At the r²SCAN+rVV10 level, C13H14BrNO4 (C2) shows an atomic volume of 9.9 Å³ per atom. According to r2SCAN, Ce2(CN2)NCl (Cmmm, #65) has an electron DOS effective mass of 2.7 m_e, a Nc at 300 K of 1.1e+20 cm^-3, a CB1–CB2 separation within the CBM spin channel of 0.11 eV, an energy of the opposite-spin conduction band minimum above the CBM of 0.11 eV, a mh* of 32 m_e and a DOS effective mass m*_DOS (holes) of 8.3 m_e. According to r2SCAN, Y2AuZn2 (C2/m, #12) has an atomic volume of 21.8 Å³ per atom. At the r²SCAN+rVV10 level, FrEuSb (P4/nmm, #129) shows a normalized first moment of the occupied Sb 5p projected density of states about the VBM of -1.75 eV. According to r2SCAN, Pt8Si (I4/mmm) has a Fermi-level DOS projected onto Pt 5d orbitals (per eV per Pt atom) of 1.08 and a Fermi-level DOS projected onto Si 3p orbitals (per eV per Si atom) of 0.13. According to r²SCAN+rVV10, FrYZnTe3 (Cmcm, #63) has a magnitude of the Zn quadrupole coupling constant of 7.96 MHz and a highest-frequency Zn NQR line of 2.28 MHz. At the r²SCAN+rVV10 level, RbAmPo2 (R-3m, #166) shows a total DOS at the Fermi energy calculated with SOC of 0.87 per eV per atom. According to r2SCAN, CaFeCoP2 (I-4m2, #119) has a calculated VBM–CBM gap of 0.00 eV. According to r²SCAN+rVV10, Sc3Te4 (Pbam, #55) has an average atomic basin volume of scandium from Bader analysis of 12.0 Å^3 and an average atomic basin volume of tellurium from Bader analysis of 40.8 Å^3. At the r2SCAN level, Ba4Sn2O (P2_1/m, #11) shows an atomic volume of 39.4 Å³ per atom. According to r²SCAN+rVV10, HgUBr3 (R-3, #148) has an energy above the convex hull of 147 meV/atom, a cohesive energy (E_coh) of 3.51 eV per atom, a crystal density of 6.17 g cm⁻³ and a heat of formation with spin-orbit effects included of -1.222 eV per atom. At the r²SCAN+rVV10 level, Tl3AcSb2Te6 (C2/m, #12) shows an average Bader charge of Tl of 0.44 e, an average Bader charge of Ac of 1.87 e, an average Bader charge of Sb of 0.68 e and an average Bader charge of Te of -0.76 e. At the r²SCAN+rVV10 shifted to the HSE06 gap level, Tl3Tm3PaS8 (R-3m, #166) shows a n⊥c (λ = 589 nm) of 2.62 and a refractive index along the c axis at 589 nm of 2.56. At the r2SCAN level, Au4In3Sn (Pmm2, #25) shows an unscreened intraband plasma energy of 6.78 eV, a minimum unscreened plasma energy over polarizations of 5.92 eV, a lowest plasmon energy of 11.57 eV, a −ε′/ε″ (633 nm) of 1.1, a solar energy absorption of an opaque layer of 20 % and a daylight transmission at 10 nm thickness of 16 %. At the r2SCAN level, Y2IrAu (Fm-3m, #225) shows an elastic tensor component C11 of 167 GPa, an elastic tensor component C12 of 90.7 GPa and an elastic tensor component C44 of 37.1 GPa. According to r2SCAN, B2 LuAu (Pm-3m) has an atomic volume of 21.5 Å³ per atom. In experiments on it, the volume is 21.35 Å³/atom (diffraction). At the r²SCAN + spin-orbit coupling level, C32H36AsClNO4Rh (P1, #1) shows a valence-band spin-splitting energy of 0.00 meV, a SOC-induced conduction-band spin splitting of 11 meV and a spin-splitting coefficient αCB of 0.07 eV Å. At the r2SCAN level, Sc5TaRh6 (Cmmm) shows a total DOS at the Fermi energy calculated with SOC of 0.71 per eV per atom and a cohesive energy with SOC of 5.87 eV per atom. At the r2SCAN level, Eu2Pt3Si5 (Ibam, #72) shows an absorption cross section per unit volume of a small sphere in water from 400 to 700 nm of 17 μm²/μm³ and an absorption cross section per unit volume of a small sphere in water from 700 to 1350 nm of 6.3 μm²/μm³. At the r2SCAN level, Mg3MnCo2 (Fd-3m, #227) shows a Mn 3d electron count per atom (filled states) of 5.8, a centroid of the occupied Mn 3d PDOS (EF = 0) of -2.62 eV, a Co 3d electron count per atom (filled states) of 8.0 and a centroid of the occupied Co 3d PDOS (EF = 0) of -2.12 eV. At the r2SCAN level, PtCu5Al2 (Pbam, #55) shows an electric field gradient Vzz at Al of 0.98 ×10²¹ V/m², an asymmetry parameter of the electric field gradient at Al of 0.44, a magnitude of the Al quadrupole coupling constant of 3.49 MHz and a highest-frequency Al NQR line of 1.01 MHz. According to HSE06, Fr3LaF6 (C2/m) has a calculated minimum direct band gap of 7.06 eV, a calculated energy gap including spin-orbit interaction of 6.74 eV and a calculated direct gap Eg,dir with spin-orbit coupling included of 6.74 eV. At the r2SCAN level, Ti8MnCu3 (P4/mmm) shows an unscreened intraband plasma energy of 3.04 eV, a minimum unscreened plasma energy over polarizations of 2.09 eV, a lowest plasmon energy of 15.59 eV, a −ε′/ε″ (633 nm) of 0.08, a solar energy absorption of an opaque layer of 40 % and a daylight transmission at 10 nm thickness of 19 %. At the r²SCAN+rVV10 level, Ba2FeS3 (Pnma, #62) shows an atomic volume of 26.3 Å³ per atom. At the r2SCAN level, WNiSi (Pnma, #62) shows a resistivity–mean free path product along the worst axis of 53.8 ×10⁻¹⁶ Ω m². According to HSE06, Sr2Fe3O3Se2 (Pbam, #55) has a calculated VBM–CBM gap of 3.22 eV. According to r²SCAN+U, KRa2Ni2F9 (R3m) has a dNN(Ni–F) of 1.95 Å, a dNN(Ra–F) of 2.74 Å and a dNN(K–F) of 2.82 Å. At the r2SCAN level, Ba3LaSb2O9 (P-3m1, #164) shows a daylight transmission at 10 nm thickness of 88 %, a width of the energy range where the principal components of Re ε differ in sign of 0.81 eV and a ⟨ε2^inter⟩ (800–2500 nm) of 0.00. According to HSE06, Rb8OBr3Cl3 (R-3m, #166) has a calculated VBM–CBM gap of 2.84 eV. According to r2SCAN, Mg3Cu2Al7 (R-3m, #166) has an interband ε2 at 3 eV of 10 and an interband ε2 at 5 eV of 3.1. According to r2SCAN, Mg2Rh5AlSi2 (P4/mbm) has an enthalpy of formation of -0.83 eV per atom. At the r2SCAN level, Ca8AgGa2 (C2/m, #12) shows an interband ε2 at 0.5 eV of 53, an interband ε2 at 0.75 eV of 47, an interband ε2 at 1 eV of 33, an interband ε2 at 1.25 eV of 23, an interband ε2 at 1.5 eV of 20 and an interband ε2 at 2 eV of 11.